First-principles data

crystal & space group & system & method & remark & result & expt. \\
\hline
Co & #225 & - & DFT (PBEsol) & - & density of states N(E) averaged over approximately E$_{F}$ ± 0.4 eV 1.132 states/eV per atom; spin polarization near the Fermi level -61.34 %; maximum local spin moment 1.656 Bohr magnetons & Co (cubic close-packed (fcc), nanocrystalline, Fm-3m): ordered moment = 1.8 μB (film, 21.6 nm, for Co, 300 K, SQUID magnetometry) \\
CaY$_{2}$In$_{9}$ & #123 & indium-site silver (site 1 of 4), substitution level 1/18 & HISS & - & density of states N(E) averaged over approximately E$_{F}$ ± 0.4 eV 0.344 states/eV per atom & - \\
(110) pyrite-type GeN$_{2}$ surface & - & 9.9 Å slab & TPSS & doubtful: it includes the strain energy of another functional's geometry & surface formation energy 2.34 J m⁻² & - \\
(11-20) ZrMo$_{2}$SiC$_{4}$ surface & #156 & 5.1 Å slab & hybrid DFT (HSE06) & - & work function φ 3.94 eV & - \\
ZrFe$_{5}$Ga$_{7}$ & #5 & neutral gallium vacancy defect (next to 4 Fe and 6 Ga), 26-atom simulation cell, with respect to the elemental phases & DFT (r2SCAN) & - & formation enthalpy 1.29 eV & - \\
(10-10) Ta$_{2}$W surface & #164 & 7.9 Å slab & EAM (force field) & - & surface formation energy 2.57 J m⁻² & - \\
CrMn$_{3}$Te$_{8}$ & #166 & 2D sheet, 2-layer & HSE03 & - & maximum local spin moment 3.949 Bohr magnetons & - \\
ScNbC$_{2}$ & #194 & scandium-site tungsten, substitution level 1/8 & DFT (r2SCAN) & - & density of states N(E) averaged over approximately E$_{F}$ ± 0.4 eV 0.337 states/eV per atom & - \\
Nb10C7 & C2/m & (110) surface, 9.7 Å film & DFT (PBEsol) & - & work function φ 3.93 eV & - \\
(100) MnPd$_{4}$Cu$_{4}$ surface & #139 & 7.9 Å slab & DFT (PBEsol) & - & density of states N(E) averaged over approximately E$_{F}$ ± 0.2 eV 0.546 states/eV per atom; spin polarization near the Fermi level -3.89 %; maximum local spin moment 3.677 Bohr magnetons & - \\
Pb7F12Br2 & P-6 & Sn substituting for Pb (4-fold site), 1 in 14 & hybrid DFT (HSE06) & - & calculated maximum gap around the Fermi energy 4.594 eV; calculated HOMO-LUMO energy gap ΔE$_{HL}$ 4.594 eV & - \\
VHf$_{3}$NbC$_{5}$ & #44 & - & DFT (PBEsol) & - & volume per atom 11.3 Å³/atom & - \\